DFT results

## rutile MoO2, -2% uniaxial strain along [110]
DFT (PBE) results
unit cell dimension a: 4.618 Å
c: 3.223 Å
density ρ: 6.181 g cm⁻³
mean distance to the closest neighbouring atom: 1.997 Å
shortest Mo–neighbor distance in the first coordination shell: 1.980 Å
distance from Mo to its farthest first-shell neighbor: 2.059 Å
experimental value: unstrained MoO2 (P42/mnm): a = 4.847, c = 2.814 Å (diffraction); unstrained MoO2 (monoclinic, P21/c): density 6.34 g/cm³

## cubic perovskite CsHgF3 (space group Pm-3m, #221)
r2SCAN meta-GGA results
theoretical bandgap energy: 1.41 eV

## cubic CdTe, on the lattice of HgTe
PET-MAD-S 1.6 (machine-learned potential) results
remark: without LO-TO splitting
ω_max(Γ): 128 cm⁻¹
experimental value: unstrained CdTe (F-43m): highest zone-centre phonon 141 cm⁻¹ (Raman scattering)

## CaMgHfGe2 (space group Cmmm, #65), +1% biaxial strain in the (001) plane
r2SCAN meta-GGA results
electronic density of states near the Fermi level (within about 0.2 eV): 0.234 states/eV per atom

## BeVN2 (space group P63/mmc, #194)
MACE-MPA-0 (machine-learned potential) results
cell volume per atom: 7.6 Å3/atom

## enargite-type Cu3PS4
DFT (PBEsol) results
remark: doubtful
electron band mass: 0.24 m₀

## In2GaAlS6 (space group P-6m2)
MACE-MPA-0 (machine-learned potential) results
remark: without LO-TO splitting
ω_max(Γ): 404 cm⁻¹

## CoAg3Cu2Sn6 (space group P-3m1, #164), +3% uniaxial strain along [11-20]
PET-OMat-S (machine-learned potential) results
cell volume per atom: 21.3 Å3/atom

## Sc2BiAlO6 (space group R3, #146)
DFT-LDA results
cell volume per atom: 11.2 Å3/atom

## TiNi2Al (space group Fm-3m)
PW91 results
ΔH_f: -0.63 eV atom⁻¹

## ordered Ba0.5Sr0.5ZrO3 (space group Fm-3m, #225)
SevenNet-l3i5 (machine-learned potential) results
bulk modulus B_0: 151 GPa

## Er2Co12P7 (space group P-6, #174)
DFT (PBE) results
unit cell dimension a: 8.986 Å
c: 3.570 Å

## ReRu (space group P3m1)
PET-OMat-S (machine-learned potential) results
ΔH_f: -0.06 eV atom⁻¹

## ordered Zr0.5Hf0.25Ti0.25O2 (space group P1, #1), -0.5% biaxial strain in the (100) plane
DFT-LDA results
electron band mass: 2.32 m₀

## La3AlC (space group Pm-3m)
r2SCAN meta-GGA results
electronic density of states near the Fermi level (within about 0.2 eV): 0.627 states/eV per atom

## GeScInSe4 (space group I-4m2, #119), +2% biaxial strain in the (001) plane
DFT (PBEsol) results
electronic density of states near the Fermi level (within about 0.2 eV): 0.216 states/eV per atom
strain energy: 8.021 meV/atom
mean in-plane normal stress in the tension-positive convention: 2.686 GPa

## RuFeIn2 (space group P4/mmm), at 6 GPa
DFT (PBE) results
electronic density of states near the Fermi level (within about 0.2 eV): 1.128 states/eV per atom
average Fermi velocity: 2.642 10⁵ m/s
degree of spin polarisation around E_F: -71.15 %
largest single-site spin moment (m_max): 2.026 μ_B

## Pd3Ge (space group Pm-3m)
DFT (PBE) results
density ρ: 10.71 g cm⁻³
mean distance to the closest neighbouring atom: 2.780 Å
unit cell dimension a: 3.931 Å
average nearest-neighbor distance at the 12-coordinate Ge site: 2.780 Å

## NiSi (space group P63/mmc, #194), started as NiAs type
DFT (PBEsol) results
density ρ: 5.789 g cm⁻³
mean distance to the closest neighbouring atom: 2.333 Å
unit cell dimension a: 3.480 Å
c: 4.747 Å
min. NN distance for Ni: 2.333 Å
experimental value: NiSi (B31 (MnP type), Pnma): density 5.86 g/cm³

## LaYH6O6 (space group P-6, #174), -2.4% biaxial strain in the (0001) plane
DFT (PBEsol) results
electron band mass: 0.54 m₀

## HfSi2O6 (space group C222, #21)
DFT-LDA results
unit cell dimension a: 5.155 Å
unit-cell parameter b: 9.771 Å
c: 5.954 Å
density ρ: 3.661 g cm⁻³
mean distance to the closest neighbouring atom: 1.648 Å
shortest Hf–neighbor distance in the first coordination shell: 1.917 Å

## Pb2ZrTiO6 (space group P4mm), +1% uniaxial strain along [110], other dimensions held
DFT (PBE) results
remark: doubtful
shortest Zr–neighbor distance in the first coordination shell: 1.956 Å

## Mo2Te3S, sheet, +2.4% biaxial strain in its plane
HSE06@PBE results
remark: doubtful
electron affinity χ: 3.66 eV

## W3Ru3AlSi2 (space group P-62m, #189)
DFT (PBE) results
cell volume per atom: 14.6 Å3/atom

## rhombohedral Al4C3 (space group R-3m, #166), +3% biaxial strain in the (0001) plane
GW (G₀W₀@PBEsol) results
theoretical bandgap energy: 2.08 eV
experimental value: unstrained Al4C3 (R-3m): band gap 3.0 eV (approximate value)

## ordered SnGe0.5Si1.5N4 (space group Pm, #6), -3% biaxial strain in the (010) plane
DFT (PBE) results
distance from N to its farthest first-shell neighbor: 2.066 Å
strain along the (010) plane normal: 1.139 %

## Sc2CO (space group R3m, #160)
WC results
remark: doubtful: it includes the strain energy of another functional's geometry
ΔH_f: -1.60 eV atom⁻¹

## SnBiSbTe4, atomically thin sheet, +1.5% biaxial strain in its plane
DFT (PBEsol) results
theoretical bandgap energy: 0.53 eV

## ordered Mg0.5Zn0.5SiN2 (space group P21, #4)
DFT-LDA results
remark: doubtful
hole eff. mass (directional harmonic avg.): 1.234 m₀

## Ta3W4 (space group R3, #146), +3% shear strain between [1-100] and [11-20]
DFT (PBE) results
electronic density of states near the Fermi level (within about 0.2 eV): 0.637 states/eV per atom
strain energy: 4.538 meV/atom
shear stress: 2.918 GPa

## HfNbC2 (space group P4/mmm), -0.8% biaxial strain in the (100) plane
PET-MAD-S 1.6 (machine-learned potential) results
remark: without LO-TO splitting
ω_max(Γ): 635 cm⁻¹

## TaSSe, atomically thin sheet
r2SCAN meta-GGA results
remark: doubtful
vacuum work function: 5.07 eV